| crystal | space group | system | experimental value | theory | ionization potential (IP) [eV] |
|---|---|---|---|---|---|
| zincblende cadmium sulfide | F-43m | (100)-oriented surface, top layer half a plane of Cd, then S, from the bulk band edges | CdS (P63mc): ionisation energy 7.26 eV (photoemission) | r2SCAN meta-GGA | 5.83 |
| melilite-type Sr2ZnGe2OS6 | - | (100)-oriented surface, top layer S, then Sr, from the bulk band edges | - | HSE06 hybrid DFT | 7.53 |
| zinc selenite (ZnSeO3) | Pbca | (001)-oriented surface, top layer O, then Zn, from the bulk band edges | - | r2SCAN meta-GGA | 7.07 |
| CuAl5S8 | F-43m | (100)-oriented surface, top layer half a plane of Cu, then 2 S, from the bulk band edges | - | r2SCAN meta-GGA | 5.45 |